| Crystal | Symmetry | Case | Theory | Result | lab value |
|---|---|---|---|---|---|
| CaRbH2F | P4/mmm | - | r2SCAN+D3(BJ) | E_form -1.60 eV per atom | - |
| Pt4Ti2HfSb4 | I-42m | - | r2SCAN | lowest Γ-point phonon frequency excluding acoustic modes (imaginary reported as negative) 88.94 cm-1; lattice thermal conductivity (κxx + κyy + κzz)/3 at room temperature 9.589 W/mK; in-plane (⊥ c) lattice thermal conductivity at room temperature 9.572 W/mK; c-axis lattice thermal conductivity at room temperature 9.622 W/mK; directionally averaged lattice thermal conductivity at room temperature without isotope scattering 9.668 W/mK | - |
| PbSrSSe | R3m | - | HSE06 | average electron effective mass 0.25 m₀ | - |
| MgNaRbO2 | C2/c | - | PBEsol | bulk modulus K 54 GPa | - |
| Al4LiIr5 | P4/mmm | - | PBEsol | E_form -0.77 eV per atom | - |
| TiVC | I-42d | - | HSE12s | calculated bandgap 0.00 eV | - |
| Cs2I2S5O | Cm | - | r2SCAN | hole effective mass mh* harmonically averaged over directions 1.401 m₀; Γ-point frequency of the computational cell's topmost phonon branch 724.2 cm-1; ΔE_mix vs. R3m CsIO3 and R3m CsIS3 30.54 meV/atom | - |
| Hf2ScN | P63/mmc | -2.4% uniaxial strain along [11-20] | HSE06 | V/N 17.5 Å³/atom | - |
| TaNb2Ag6In3 | Cmmm | - | HISS | calculated bandgap 0.00 eV | - |
| GeSi5 | Imm2 | +1% uniaxial strain along [001] | Tersoff (force field) | strain energy per atom 0.616 meV/atom; uniaxial stress (tension positive) 0.969 GPa | - |
| HgLiBr3 | C2/m | - | HSE06+D3(BJ) | calculated smallest direct gap 3.028 eV | - |
| W3NbCN3 | Amm2 | - | optPBE-vdW | E_form -0.49 eV per atom | - |
| α-GeSe | Pnma | +1% uniaxial strain along [010] | sX-LDA | calculated bandgap 1.18 eV | unstrained GeSe (Pnma): band gap = 1.0 eV (single crystal, optical absorption) |
| ZrBi2PbO6 | R3 | - | PBEsol | θD^el 175.3 K | - |
| ordered Hg0.75Cd0.25Te | P-43m | - | HSE06 | calculated smallest direct gap 0.300 eV | - |
| Hf2PtPd | Amm2 | - | MACE-MPA-0 (machine-learned potential) | E_form -0.92 eV per atom | - |
| Ba4Ge2SeS7 | P1 | on the lattice of Ba4Si2SeS7 | r2SCAN | average nearest-neighbour interatomic distance 2.481 angstrom; ⟨dNN⟩ (Ge site, 4-fold coordination) 2.225 angstrom | - |
| Rb2CaSnO4 | P2/m | - | MACE-MPA-0+D3(BJ) (machine-learned potential) | G_Hill 46.01 GPa; isotropic Young's modulus in the Voigt–Reuss–Hill (VRH) scheme 115.3 GPa; Γ-point frequency of the computational cell's topmost phonon branch 506.1 cm-1; νH 0.253; speed of sound (longitudinal, polycrystalline) 5.242 km/s; transverse acoustic velocity vT in polycrystalline form 3.014 km/s | - |
| Na4H4TeS3 | Cm | - | r2SCAN+D3(BJ) | lowest Γ-point phonon frequency excluding acoustic modes (imaginary reported as negative) -284.9 cm-1 | - |
| AgCNS | Pnnm | +0.75% equibiaxial strain in (001) | PBEsol | strain energy per atom 0.170 meV/atom; avg. in-plane stress (+ = tension) 0.160 GPa | - |
| HfSi3C4 | R3m | - | PBEsol | hole effective mass mh* harmonically averaged over directions 0.679 m₀ | - |
| ordered In0.25Ga0.75P0.25Sb0.75 | P3m1 | under uniaxial strain of +2% in the [0001] direction | r2SCAN | V/N 28.5 Å³/atom | - |
| Ga2Al5As4Sb3 | R3m | - | PBEsol | elastic tensor component C44 30.37 GPa; νH 0.269; estimated Vickers hardness (empirical correlation) 5.078 GPa; speed of sound (longitudinal, polycrystalline) 4.920 km/s; transverse acoustic velocity vT in polycrystalline form 2.767 km/s; θD^el 312.0 K | - |
| ScPt5Si | P4/mmm | - | PBEsol | elastic tensor component C33 351.5 GPa; elastic tensor component C44 94.40 GPa; νH 0.313; speed of sound (longitudinal, polycrystalline) 4.718 km/s; transverse acoustic velocity vT in polycrystalline form 2.459 km/s; θD^el 329.3 K | - |